Fe3Al (space group Fm-3m) | PBE+D3 | polycrystalline shear modulus G 84.6 GPa | Young's modulus of a randomly oriented polycrystal 221 GPa | polycrystalline Poisson's ratio ν 0.305 | elastic stiffness c11 232 GPa | elastic stiffness c12 167 GPa | elastic stiffness c13 167 GPa; vs expt.: Young's modulus = 141 GPa, C11 = 171 GPa (298 K), C12 = 131 GPa (sound velocities)